First-principles data

When trigonal Sn3S2Se (P-3m1) is calculated with MS2 (remark: doubtful: it includes the strain energy of another functional's geometry), the formation enthalpy is -0.38 eV/atom.

When CuPt-ordered Ga0.5Al0.5As (-2.25% strain along the [0001] axis, no transverse cell relaxation) is calculated with GFN1-xTB (tight binding) (remark: without LO-TO splitting), the highest optical phonon frequency at Γ is 340 cm-1.

We ran DFT (PBEsol) on monoclinic CdHg2Zn3O6 (Cm) ((100) biaxial strain, ε = -3%) and found that its atomic volume is 13.7 Å^3/atom.

When monoclinic Sb4P3I3 (Pm) (P = 4 GPa) is calculated with DFT (PBEsol), the near-Fermi-level density of states (DOS, window half-width ≈ 0.4 eV) is 0.257 states/eV per atom.

Measurements on unstrained YTaO4 (C2/c) find an optical gap of 5.0 eV (single crystal, absorption edge from Tauc plots of polarized transmittance). We ran TPSS on M'-YTaO4 ((100) biaxial strain, ε = +1%) and found that its computed lowest direct bandgap is 4.526 eV.

When orthorhombic Ta2O5 (Cmmm) (uniaxially strained by +3% along [100]) is calculated with r2SCAN meta-GGA (remark: doubtful), the electron effective mass m* is 0.43 mₑ.

Experiment gives unstrained NiSi (Pnma) a volume of 12.15 Å³/atom (diffraction). When B20 NiSi (P213) (uniaxially strained by +1.5% along [110]) is calculated with DFT (PBE), the atomic volume is 11.6 Å^3/atom.

We ran r2SCAN meta-GGA on ZrN (P63/mmc) (-2% uniaxial strain along [1-100]) (remark: doubtful) and found that its Fermi velocity averaged over the Fermi surface is 4.694 10⁵ m/s.